When Ca6Bi3IBr2 in #12 is calculated with SevenNet-l3i5 (machine-learned potential), the volume per atom is 34.2 Å^3/atom. When ordered Cs1.5Rb0.5Te in #115 (+0.75% biaxial strain parallel to (001)) is calculated with PBEsol, the lowest q = 0 optical phonon frequency ν_opt (minus sign if imaginary) is 37.97 1/cm, the ε_∞ (isotropic average) is 3.615, the directionally averaged long-wavelength refractive index is 1.901 and the Δn (n_e − n_o) is -0.004. We ran r2SCAN on scandium antimonide in #194 (remark: doubtful) and found that its ħω_p,c is 1.956 eV. We ran HSE03 on tantalum pentoxide in #59 (-1% biaxial strain parallel to (001)) and found that its theoretical electronic band gap is 3.78 eV. In experiments on unstrained Ta2O5 (phase not stated), the band gap is 3.9 eV. We ran HSE06 on Y2Se2Te in #71 and found that its theoretical electronic band gap is 2.23 eV. We ran HSE06 on K3TeF in #221 and found that its theoretical smallest direct gap is 3.286 eV. When K2NaBr3 in #71 is calculated with PBEsol, the hole effective mass (harmonic mean over directions) is 1.218 mₑ, the Hill shear modulus is 8.96 GPa, the Young's modulus (Voigt–Reuss–Hill average) is 22.82 GPa, the maximum zone-centre vibrational frequency of the computational cell is 141.8 1/cm, the ν_H is 0.274 and the isotropic aggregate V_P is 3.127 km/s. When Ta3Mo5 in #65 is calculated with PET-MAD-S 1.6 (machine-learned potential), the volume per atom is 16.5 Å^3/atom. When V5Pd in #65 is calculated with PBEsol (remark: without LO-TO splitting), the highest Γ-point phonon frequency is 291 1/cm. When Sr6AsN in #12 (uniaxial strain ∥ [100]: -2%) is calculated with r2SCAN, the length of lattice vector a is 7.222 Å, the b-axis lattice constant is 13.06 Å, the c is 7.082 Å, the crystal density is 3.197 g/cm3, the average nearest-neighbour interatomic distance is 2.712 Å and the minimum first-shell coordination distance d_min of N is 2.642 Å. We ran PBEsol on BaCo2Sb2 in #139 (cell parameters taken from BaRh2Sb2) (remark: without LO-TO splitting) and found that its highest Γ-point phonon frequency is 233 1/cm. When Cd2ThS4 in #65 (cell parameters taken from Ca2ThS4) is calculated with DD-RSH-CAM+SOC, the theoretical electronic band gap is 1.42 eV. When Cs5H4F in #12 is calculated with LDA (remark: doubtful: it includes the strain energy of another functional's geometry), the formation energy is -0.93 eV per atom. When Sn5GeSi3C in #8 (at 1 GPa) is calculated with PBEsol (remark: without LO-TO splitting), the highest Γ-point phonon frequency is 550 1/cm. When 1T-tantalum disulfide is calculated with LDA, the volume per atom is 17.7 Å^3/atom. Experimentally, TaS2 (Fmm2) has a volume of 35.06 Å³/atom (diffraction). When ordered Sn0.25Ge0.5Si0.25O2 in #10 is calculated with PBEsol, the transverse sound velocity v_t of the polycrystalline aggregate is 4.618 km/s and the elastic Debye temperature θ_D is 717.8 K. We ran PBEsol on Ta4WTi in P4/mmm and found that its volume per atom is 17.0 Å^3/atom. We ran PET-OMAD-S (machine-learned potential) on Sc4As3S in #65 and found that its formation energy is -1.60 eV per atom. When AgCu in #51 is calculated with PET-OMAD-S (machine-learned potential), the Hill shear modulus is 33.66 GPa, the Young's modulus (Voigt–Reuss–Hill average) is 93.11 GPa, the ν_H is 0.383, the isotropic aggregate V_P is 4.186 km/s, the transverse sound velocity v_t of the polycrystalline aggregate is 1.822 km/s and the elastic Debye temperature θ_D is 253.9 K. We ran HSE06 on cotunnite hafnium oxide (-1.2% biaxial strain parallel to (001)) and found that its theoretical smallest direct gap is 4.981 eV, its E_strained − E_unstrained is 4.226 meV per atom and its mean biaxial stress (tension positive) is -5.826 GPa. Measurements on unstrained HfO2 (monoclinic, P21/c) find a smallest direct gap of 5.61 eV (powder, 300 K, diffuse reflectance). When RbAgTe in #194 is calculated with r2SCAN, the volume per atom is 34.5 Å^3/atom. When Ir3Zn in #187 is calculated with MVS, the theoretical electronic band gap is 0.00 eV. When ferroelectric LiNbO3 in R3c is calculated with PBEsol, the static dielectric constant is 38.6. Experimentally, LiNbO3 (R3c) has a static permittivity of 28 (single crystal, along polar axis). When Cs2VI3F in #71 is calculated with PET-OMat-S (machine-learned potential) (remark: without LO-TO splitting), the highest Γ-point phonon frequency is 268 1/cm.